Simulation summary

Sn$_{4}$S$_{2}$SeTe [Pm, #6], -0.5% (100) biaxial strain by rev-vdW-DF2 → lattice parameter along the a axis 4.628 Å, unit cell dimension b 4.140 Å, c-axis length 11.54 Å, volumetric mass density 5.597 g cm⁻³, nearest-neighbor distance averaged over all atoms 2.707 Å, minimum first-shell distance around S 2.619 Å
ScZnInC$_{2}$ [P$\bar{4}$m2, #115] by DFT-PBE (remark: doubtful: the gap is so narrow that the bands may be inverted) → m$_{h}$* (harmonic average over directions) 0.346 m0
ordered HfS$_{0.5}$Se$_{1.5}$ [P3m1, #156], -1% (0001) biaxial strain by DFT-HSE06 → calculated E$_{g}$ (direct) 1.969 eV; vs measured: unstrained HfS0.5Se1.5 (alloy, P-3m1): band gap 1.35 eV (300 K, optical absorption edge)
VNbO$_{4}$ [Cmmm, #65], +1.6% (001) biaxial strain, out-of-plane dimension fixed by DFT-PBEsol → DOS near E$_{F}$ (about ±0.2 eV) 0.541 states/eV per atom, DOS spin polarization near E$_{F}$ 81.31 %, largest single-site spin moment (m$_{max}$) 1.506 Bohr magnetons, E$_{strain}$ 7.953 meV per atom, average in-plane stress (σ$_{xx}$ + σ$_{yy}$)/2 (tensile > 0) 7.633 GPa
Ni2GeSi [Pmm2] by DFT-PBE → DOS near E$_{F}$ (about ±0.2 eV) 0.322 states/eV per atom, average v$_{F}$ 5.710 10⁵ m/s
W2PtNi [Pmmm], +0.5% biaxial strain in the (001) plane by EAM (force field) → E$_{strain}$ 0.598 meV per atom, average in-plane stress (σ$_{xx}$ + σ$_{yy}$)/2 (tensile > 0) 1.254 GPa
beta-lead dioxide, -3% [001] uniaxial strain by SevenNet-l3i5 (machine-learned potential) → minimum optical phonon frequency ω$_{min}$ at the Γ point (imaginary modes negative) 53.31 cm⁻¹
open-framework silicon (Si24) by GFN1-xTB (tight binding) (remark: without LO-TO splitting) → highest-frequency Γ mode without LO–TO splitting 478 cm⁻¹; vs measured: Si (Fd-3m): highest zone-centre phonon 520 cm⁻¹ (Raman scattering)
Li$_{2}$PtCd [F$\bar{4}$3m, #216] by DFT-r2SCAN → heat of formation -0.5 eV per atom
InGa3Se3S [P3m1], -2.4% biaxial strain in the (0001) plane by HSE06@PBE → calculated electronic band gap 2.0 eV
SnGe$_{4}$Se$_{3}$Te$_{2}$ [R3m, #160] by mBJ → effective mass of electrons 0.40 m0
lithium oxide (Li$_{2}$O) [Fm$\bar{3}$m, #225], at a pressure of 12 GPa by DFT-PBEsol → volume 7 Å³/atom; vs measured: Li2O (Fm-3m) at ambient pressure: volume 8.23 Å³/atom (diffraction)
HfGeSi$_{2}$O$_{8}$ [I$\bar{4}$m2, #119] by DFT-PBE → effective mass of electrons 0.38 m0
ordered Sn$_{0.25}$Si$_{0.25}$Ge$_{0.5}$ [Pm, #6] by DFT-r2SCAN → minimum first-shell distance around Sn 2.570 Å, longest Sn–X distance (X = first-shell neighbor) 2.644 Å
MnZnTe$_{2}$ [P$\bar{4}$m2, #115] by DFT (LDA) (remark: not the ground state) → magnetization M 1.2 μ_B/atom
La$_{7}$Rh$_{3}$ [P6$_{3}$mc, #186] by AM05 → calculated electronic band gap 0.0 eV; vs measured: band gap 0 eV (D10_2, a metal, no gap)
Fe2Co3Pt3 [P4mm] by RPBE → DOS near E$_{F}$ (about ±0.2 eV) 0.766 states/eV per atom, DOS spin polarization near E$_{F}$ -46.16 %, largest single-site spin moment (m$_{max}$) 2.947 Bohr magnetons
bismuth (Bi), two-dimensional structure by HSE06@PBE → ionization energy 4.4 eV
silica (SiO$_{2}$) [P6$_{2}$22, #180], -1% (10$\bar{1}$0) biaxial strain by non-SCC DFTB (tight binding) → volume 13 Å³/atom; vs measured: unstrained SiO2 (P6222): volume 13.23 Å³/atom (diffraction)
CaSrHf2O6 [P4/mmm] by mBJ → calculated E$_{g}$ (direct) 5.567 eV
Na3Li4VO6 [R3] by PBE+U → largest single-site spin moment (m$_{max}$) 0.000 Bohr magnetons
InGaAl4As6 [P3m1] by GFN1-xTB (tight binding) (remark: without LO-TO splitting) → highest-frequency Γ mode without LO–TO splitting 368 cm⁻¹
ordered Ge$_{0.5}$Si$_{0.5}$O$_{2}$ [P2/c, #13] by PBE+D3(BJ) → calculated electronic band gap 2.7 eV
V$_{3}$BiSb [R$\bar{3}$m, #166], -0.5% (0001) biaxial strain by PET-OMat-S (machine-learned potential) → E$_{strain}$ 0.426 meV per atom, average in-plane stress (σ$_{xx}$ + σ$_{yy}$)/2 (tensile > 0) -0.760 GPa